Computed values

crystal  space group  system  method  result  expt.
C18H16S2  No. 14  4.5 GPa  TASK  computed smallest direct gap 2.913 eV  -
Pb3Si3N8  No. 174  -  PBEsol0  computed smallest direct gap 1.966 eV  -
Mg2Zn3SSe4  R3m  -  evGW@r²SCAN  computed smallest direct gap 3.304 eV  -
ZrMnO4  No. 14  3 GPa  PBEsol  computed smallest direct gap 0.984 eV  -
Sn2NbVO8F2  Cm  -  HSE12s  computed smallest direct gap 5.259 eV  -
C10H6Te2  No. 2  biaxially strained by -2.4% in the (001) plane  LDA  computed smallest direct gap 2.103 eV  -
B7N3P3As  No. 44  4 GPa  optB86b-vdW  computed smallest direct gap 0.297 eV  -
ZrTiNi2Si2  No. 115  constrained to the ZrTiPt2Si2 lattice  PBEsol  computed smallest direct gap 0.597 eV  -
CaAl2As2  R-3m  +5.4% shear strain between [1-100] and [11-20]  CAM-B3LYP  computed smallest direct gap 3.987 eV  -
Cs2PoI6  No. 225  (110) biaxial strain, ε∥ = +4.5%, ε⊥ = 0  HSE06  computed smallest direct gap 2.620 eV  -
SiSSe  P21/c  +2% uniaxial strain along [001]  GLLB-SC  computed smallest direct gap 4.907 eV  -
ZrHf2GeO8  No. 8  constrained to the ZrTi2GeO8 lattice  HSE06  computed smallest direct gap 6.119 eV  -
CaLa2ZrO6  No. 148  -  AM05  computed smallest direct gap 4.318 eV  -
fergusonite LuNbO4  C2/c  +2% uniaxial strain along [010]  HSE12s+SOC  computed smallest direct gap 5.739 eV; hole mass (harmonic mean over directions) 1.690 m_e; energy relative to the unstrained cell 3.045 meV/atom; uniaxial stress, positive in tension 4.079 GPa  -
rock-salt potassium bromide  -  +1.5% uniaxial deformation along [111]  evGW0@r²SCAN  computed smallest direct gap 7.716 eV  unstrained KBr (Fm-3m): band gap 7.6 eV
C4H4As8  No. 14  -  HSE12  computed smallest direct gap 1.294 eV  -
VNO2F6  No. 12  -  HSE06+D3(BJ)  computed smallest direct gap 5.065 eV  -
AgBC4N4  P-43m  -  HSE06  computed smallest direct gap 6.166 eV; median energy of the optical transitions 10.47 eV  -
C6F4S4  No. 14  -  evGW@r²SCAN  computed smallest direct gap 3.560 eV  -
Hg2Be5S7  No. 119  -  HSE06  computed smallest direct gap 1.890 eV; hole mass (harmonic mean over directions) 0.671 m_e  -
bismuth selenoiodide  No. 11  (100) biaxial strain, ε∥ = +1%, ε⊥ = 0  mBEEF  computed smallest direct gap 1.840 eV  BiSeI (Pnma): smallest direct gap 1.39 eV (film, room-temperature photoluminescence peak)
PbB2Se4  I422  -  HSE06  computed smallest direct gap 2.698 eV; hole mass (harmonic mean over directions) 0.435 m_e  -
bismuth germanate  No. 139  [110] axis strained by +4.5%, remaining dimensions unchanged  HSE06+D3(BJ)  computed smallest direct gap 3.140 eV; median energy of the optical transitions 7.948 eV  unstrained Bi4Ge3O12 (eulytite, I-43d): band gap 4.1 eV (298 K, approximate)
hexagonal gallium phosphide  -  2 GPa  HSE06  computed smallest direct gap 2.236 eV; hole mass (harmonic mean over directions) 0.290 m_e  GaP (F-43m) at ambient pressure: hole mass 0.5 m_e (mean value); GaP (P63mc): band gap 2.19 eV (nanostructure, film, 10 K, photoluminescence excitation)
CS14  R-3m  at 3 GPa  DD-r²SCANH  computed smallest direct gap 3.710 eV  -
Ag2MgI4  Cmmm  -  r²SCAN0  computed smallest direct gap 2.676 eV  -
MgLiCuGeSTe3  No. 1  -  GW (G₀W₀@r²SCAN)  computed smallest direct gap 1.497 eV; median energy of the optical transitions 5.015 eV  -
Pb4HgS5  No. 79  -  HSE06  computed smallest direct gap 1.557 eV; hole mass (harmonic mean over directions) 0.339 m_e  -
MgZn4STe4  No. 119  -  B3PW91  computed smallest direct gap 2.600 eV  -
Mg5ZnSTe5  No. 156  -  HSE06  computed smallest direct gap 2.414 eV  -
C10H12N2O8S2  No. 2  biaxially strained by +1% in the (001) plane  r²SCANh  computed smallest direct gap 4.775 eV  -
InAl3PSb3  No. 160  constrained to the GaAl3PSb3 lattice  PBEsol  computed smallest direct gap 0.381 eV  -